DFT results

Task: estimate the HSE06 with spin-orbit coupling where it matters, averaged at 300 K, over all directions result for tetragonal Al2GeSe [I-42d, #122] (carriers: holes).
Answer: average hole effective mass (HSE06) 0.63 m_0

Q: What does DFT-r2SCAN give for cubic MnN [F-43m, #216]?
A: The bulk modulus K is 157 GPa.
Measurements on MnN (I4/mmm) find a bulk modulus of 173 GPa (powder, X-ray diffraction in a diamond anvil cell).

Q: What does PBEsol+U+V (U and V by linear response) give for Mg30FeVO32 [P4/mmm] (element: Fe)?
A: The maximum local magnetic moment (PBEsol+U+V) is 3.42 Bohr magnetons.

Q: What does DFT-r2SCAN give for Ag3TaS4 [P-43m] (temperature: 600, carriers: electrons, doping: 19)?
A: The longitudinal modulus M passed to AMSET is 38 GPa.

Task: estimate the PBEsol, with HSE06's band energies result for rhombohedral SnS2 [R-3m, #166].
Answer: absolute value of the Seebeck coefficient S at n = 10¹⁸ cm⁻³ (n-type, same model) 430 uV/K and DOS effective mass m*d of electrons with HSE06 band energies 0.91 m_0

Task: estimate the a photodiode's simulation (drift-diffusion, with HSE06's gap and AMSET on r²SCAN's bands) result for orthorhombic BaIn2Te4 [Cccm, #66].
Answer: bandwidth (BW) as a photodiode 8.32 GHz, efficiency-bandwidth product 8.32 GHz, saturation photocurrent density 588.3 A/cm² and quantum efficiency at a wavelength of 213 nm 100 %

Task: estimate the AMSET, without screening, in r²SCAN with spin-orbit coupling result for monoclinic Cu2ZnGeTe2S2 [C2, #5] (temperature: 300, carriers: electrons, doping: 19).
Answer: AMSET-calculated electron mobility μe at 300 K 1306 cm²/Vs, n-type Seebeck coefficient S (10¹⁹ cm⁻³, 300 K, AMSET) -139 uV/K and maximum n-type power factor at 300 K (AMSET) 12.3 μW/(cm K²)

Q: What does DFT-r2SCAN give for a (110) slab of monoclinic KBaBP2O8 [Cc, #9] (remark: may be polar)?
A: The surface energy per unit area is 0.78 J m⁻².

Q: What does HSE06 with spin-orbit coupling where it matters, over all directions give for rhombohedral In4SnSe8 [R3m, #160]?
A: The conduction-band effective mass is 0.09 m_0.

Q: What does DFT-r2SCAN give for Nd5Se7 [C2/m] (remark: 4f moments left out)?
A: The magnetic moment per atom is 0.00 Bohr magnetons per atom.

Q: What does DFT-r2SCAN give for tetragonal MgHgSe2 [I-42d, #122]?
A: The high-frequency relative permittivity is 6.49.

Q: What does r²SCAN+rVV10 give for a (0001) slab of rhombohedral GeSb2Se4 [R3m, #160]?
A: The surface energy per unit area is 0.18 J m⁻².

Task: estimate the AMSET without the carriers' screening of phonons (r²SCAN's bands fitted to HSE06's, with spin-orbit coupling) result for triclinic Ag2HgSnTeS3 [P1, #1] (temperature: 600, bands: hse06, carriers: holes, doping: 19).
Answer: Seebeck coefficient calculated with AMSET at 600 K and a hole concentration of 10¹⁹ cm⁻³ 449 uV/K, p-type PF_max (AMSET, 600 K) 8.2 μW/(cm K²), (S²σ)_max for hole doping along the highest-PF axis (AMSET, T = 600 K) 9.4 μW/(cm K²), AMSET p-type PF_best/PF_worst at 600 K and the optimal doping for the best axis 1.4 and peak p-type ZT at 600 K with an assumed lattice thermal conductivity 0.38

Q: What does r²SCAN+rVV10 give for a (0001) slab of hexagonal SrPd5 [P6/mmm, #191]?
A: The surface energy per unit area is 1.72 J m⁻².

Q: What does DFT-r2SCAN give for hexagonal ScZr3 [P63/mmc, #194]?
A: The shear modulus G is 46 GPa and the Young's modulus E is 118 GPa.

Q: What does DFT-r2SCAN give for VSeCl [I-4m2]?
A: The highest magnetic moment on any atom is 1.85 Bohr magnetons, the net magnetization is 0.36 T and the min(E_non-FM) − EFM is 2 meV per magnetic atom.